Cu$_6$SrF$_8$ [R$\bar{3}$], under biaxial strain of +2.25% in the (0001) plane | BLYP | computed band gap: 0.44 eV
BiS [P-3m1] | DFT (LDA) | volume: 25.8 Å³/atom
Au$_5$Ru [C2/m] | PET-OMat-S (machine-learned potential) (remark: without LO-TO splitting) | highest zone-center phonon frequency: 173 cm-1
Y2Si2O7 [C2/m], on the lattice of La2Si2O7 | HISS+SOC | computed band gap: 6.72 eV
Zn$_2$Pb$_3$Te$_5$ [R$\bar{3}$m] | DFT-r2SCAN | lattice constant a: 4.359 Å | lattice constant c: 54.70 Å | density: 7.696 g/cm³ | mean distance to the nearest neighbour: 3.076 Å
Nb$_2$WO$_6$ [C2], in the WTi$_2$O$_6$ lattice | DFT-HSE06 | computed band gap: 0.00 eV
Ir$_4$Zr$_4$Si$_3$Ge [Pm] | DFT-r2SCAN | formation energy: -1.15 eV/atom
C$_{14}$H$_8$ClNO$_2$ [P2$_1$2$_1$2$_1$] | rVV10 | lowest optical phonon at the zone centre (negative if imaginary): 20.86 cm⁻¹
Ga$_2$Al$_2$S$_5$Se [C2], under biaxial strain of +0.75% in the (001) plane | DFT-HSE06 | computed band gap: 2.10 eV
VMgSbO$_6$ [Cm] | DFT-HSE06 | formation energy: -2.06 eV/atom
Mn$_6$Mo$_2$VSi$_3$ [C2/m] | SevenNet-l3i5 (machine-learned potential) (remark: without LO-TO splitting) | highest zone-center phonon frequency: 383 cm-1
B$_5$P$_2$AsSb$_2$ [P1], ordered, space group P1, 67% unlike pairs | DFT-HSE06 | density: 5.076 g/cm³ | mean distance to the nearest neighbour: 2.030 Å
V5MnFe4 [P4/mmm] | rVV10 | Poisson's ratio (Hill average): 0.342 | longitudinal speed of sound in a polycrystal: 6.561 km/s | transverse speed of sound in a polycrystal: 3.212 km/s | elastic Debye temperature: 468.6 K
ZnHg$_3$CdSe$_5$ [Imm2] | rMS-RPBEl (remark: doubtful: it includes the strain energy of another functional's geometry) | formation energy: -0.32 eV/atom
delafossite silver aluminum oxide [R$\bar{3}$m] | SCAN | volume: 10.9 Å³/atom; vs expt.: AgAlO2 (P63/mmc): volume = 11.09 Å³/atom (diffraction)
Mg$_4$S$_2$I$_3$Br [Cm] | PBEsol+D3 | volume: 24.9 Å³/atom
SrPt2P2 [I4/mmm] | PET-OMat-S (machine-learned potential) (remark: without LO-TO splitting) | highest zone-center phonon frequency: 249 cm-1
Mn$_4$CrNb$_5$ [P4/mmm], under biaxial strain of -4.5% in the (001) plane | DFT-HSE06 | computed band gap: 0.00 eV
dehydroxylated pyrophyllite (Al$_2$Si$_4$O$_{11}$) [P$\bar{1}$] | r2SCAN+D3(BJ) | mean electron effective mass: 0.51 m_e
TaNa$_2$CsSe$_3$O [Cm], under 2 GPa pressure | RS-DDH | computed smallest direct gap: 4.224 eV
Al$_2$Cr$_3$NbC$_2$ [P3m1] | DFT-r2SCAN | volume: 11.8 Å³/atom
strontium iron niobate (Sr$_2$FeNbO$_6$) [Fm$\bar{3}$m] | DFT-r2SCAN | density: 5.542 g/cm³ | mean distance to the nearest neighbour: 2.146 Å | lattice constant a: 7.955 Å | mean distance from the Fe site to its 6 nearest neighbours: 2.001 Å
CdI2-type tin(IV) selenide | DFT-HSE06 (remark: doubtful: it includes the strain energy of another functional's geometry) | formation energy: -0.38 eV/atom; vs expt.: formation enthalpy = -124.7 kJ/mol, or -0.4308 eV/atom (298 K)
TiNiGe [P-62m], +1.6% biaxial strain in the (10-10) plane | optPBE-vdW | density of states within about 0.2 eV of the Fermi level: 0.715 states/eV per atom | energy relative to the unstrained cell: 5.259 meV/atom | mean in-plane stress, positive in tension: 3.696 GPa